First-principles data

Within r2SCAN+rVV10, RuI3 (ruthenium(III) iodide) (P63/mcm) is found to have a mean density of states in a window of roughly ±0.2 eV centred on E_F of 0.967 states/eV per atom.
Hf2W7 (P-3m1) (-3% biaxial strain in the (0001) plane, other dimensions held) was studied in r²SCAN, where its mean density of states in a window of roughly ±0.2 eV centred on E_F equals 0.592 states/eV per atom and its average of the two in-plane principal stresses (tension taken as positive) equals -19.19 GPa.
Within r²SCAN, Sc2NiAl3 (R-3m) is found to have a mean density of states in a window of roughly ±0.2 eV centred on E_F of 0.701 states/eV per atom, a Hill-averaged shear modulus G_H of 75.71 GPa, a modulus of elasticity (Hill average) of 184.0 GPa, a C11 of 209.3 GPa, a C12 of 58.21 GPa and a C13 of 53.53 GPa.
ordered InP0.25Sb0.75 (R3m) (uniaxial strain ε = -1.5% along [0001]) was studied in PBEsol, where its mean density of states in a window of roughly ±0.2 eV centred on E_F equals 0.056 states/eV per atom, its strain energy equals 1.712 meV atom⁻¹ and its uniaxial stress (+ tensile, − compressive) equals -1.114 GPa.
ordered Ga2S2Te0.5Se0.5 (Cm) was studied in rev-vdW-DF2, where its mean density of states in a window of roughly ±0.2 eV centred on E_F equals 0.184 states/eV per atom.
Within r2SCAN+D4, La3Mg4Lu (P4/mmm) (+1.5% (001) biaxial strain) is found to have a mean density of states in a window of roughly ±0.2 eV centred on E_F of 1.072 states/eV per atom, a strain energy of 1.990 meV atom⁻¹ and an average of the two in-plane principal stresses (tension taken as positive) of 0.617 GPa.
Within mBEEF, MoV2Ge (Ama2) is found to have a mean density of states in a window of roughly ±0.2 eV centred on E_F of 0.591 states/eV per atom.
Experimentally, Nd2CuO4 (I4/mmm) has an ordered moment of 1.3 μB (for Nd, roughly, at 0.4 K, by neutron scattering, on a single crystal). Nd2CuO4 (neodymium cuprate) (I4/mmm) (at the lattice parameters of Dy2CuO4) was studied in r²SCAN, where its mean density of states in a window of roughly ±0.2 eV centred on E_F equals 0.458 states/eV per atom, its spin polarisation near the Fermi level equals 83.82 % and its highest spin magnetic moment among all atomic sites equals 2.564 Bohr magnetons.
WFe3Si2 (P4/mmm) (P = 12 GPa) was studied in r2SCAN+rVV10, where its mean density of states in a window of roughly ±0.2 eV centred on E_F equals 0.382 states/eV per atom.
Within WC, Au2Al (P63/mmc) is found to have a mean density of states in a window of roughly ±0.2 eV centred on E_F of 0.237 states/eV per atom.
Ru2CoPt4Al (P4/mmm) was studied in r²SCAN (remark: not the ground state), where its mean density of states in a window of roughly ±0.2 eV centred on E_F equals 0.792 states/eV per atom, its spin polarisation near the Fermi level equals -0.35 % and its highest spin magnetic moment among all atomic sites equals 2.267 Bohr magnetons.
Within rMS-RPBEl, Y5LiIn4 (P4/mmm) (P = 4 GPa) is found to have a mean density of states in a window of roughly ±0.2 eV centred on E_F of 0.644 states/eV per atom.
Within OFR2, Mo2RhAl (P4/mmm) is found to have a mean density of states in a window of roughly ±0.2 eV centred on E_F of 0.633 states/eV per atom and an average band velocity magnitude at E_F of 2.812 10⁵ m/s.
Fe2PtPdNi2 (P4/mmm) was studied in r2SCAN+SOC, where its mean density of states in a window of roughly ±0.2 eV centred on E_F equals 0.973 states/eV per atom, its highest spin magnetic moment among all atomic sites equals 3.136 Bohr magnetons and its maximum absolute site-resolved orbital moment m_orb equals 0.062 Bohr magnetons.
ScHfIrCo (F-43m) (-1% biaxial strain in the (110) plane) was studied in vdW-DF, where its mean density of states in a window of roughly ±0.2 eV centred on E_F equals 0.629 states/eV per atom, its average band velocity magnitude at E_F equals 3.684 10⁵ m/s, its spin polarisation near the Fermi level equals 3.57 % and its highest spin magnetic moment among all atomic sites equals 0.823 Bohr magnetons.
Within BEEF-vdW, NbRuCoPt (Pmmm) (+1.5% biaxial strain in the (001) plane) is found to have a mean density of states in a window of roughly ±0.2 eV centred on E_F of 0.852 states/eV per atom, an average band velocity magnitude at E_F of 3.343 10⁵ m/s, a strain energy of 8.054 meV atom⁻¹ and an average of the two in-plane principal stresses (tension taken as positive) of 5.865 GPa.
Within rSCAN, Hf4NiGaN2 (P-6m2) is found to have a mean density of states in a window of roughly ±0.2 eV centred on E_F of 0.595 states/eV per atom.
MgScAl6 (P4/mmm) (-0.5% (001) biaxial strain) was studied in PBEsol, where its mean density of states in a window of roughly ±0.2 eV centred on E_F equals 0.396 states/eV per atom, its strain energy equals 0.402 meV atom⁻¹ and its average of the two in-plane principal stresses (tension taken as positive) equals -0.876 GPa.
Within HISS, VGe2 (vanadium digermanide) (P6222) is found to have a mean density of states in a window of roughly ±0.2 eV centred on E_F of 0.383 states/eV per atom and a total energy with respect to the MoSi2 structure type of -61.77 meV atom⁻¹.
Fe2RhCo2NiGa2 (P-4m2) was studied in vdW-DF-cx, where its mean density of states in a window of roughly ±0.2 eV centred on E_F equals 0.811 states/eV per atom, its spin polarisation near the Fermi level equals -46.18 % and its highest spin magnetic moment among all atomic sites equals 2.884 Bohr magnetons.
HfAgSi2 (P4/nmm) was studied in OFR2, where its mean density of states in a window of roughly ±0.2 eV centred on E_F equals 0.399 states/eV per atom.
Y3PdIn5 (P-62m) was studied in WC, where its mean density of states in a window of roughly ±0.2 eV centred on E_F equals 0.310 states/eV per atom.
ZnY2Pd3 (P4/mmm) (+2% (001) biaxial strain) was studied in PBEsol (remark: doubtful: the k-mesh, or the interpolation on it, may be too coarse), where its mean density of states in a window of roughly ±0.2 eV centred on E_F equals 0.501 states/eV per atom, its strain energy equals 7.154 meV atom⁻¹ and its average of the two in-plane principal stresses (tension taken as positive) equals 3.056 GPa.
Within r²SCAN, Sc5BiSe4 (Immm) (+1% biaxial strain in the (001) plane, other dimensions held) is found to have a mean density of states in a window of roughly ±0.2 eV centred on E_F of 0.576 states/eV per atom, a strain energy of 2.507 meV atom⁻¹ and an average of the two in-plane principal stresses (tension taken as positive) of 1.775 GPa.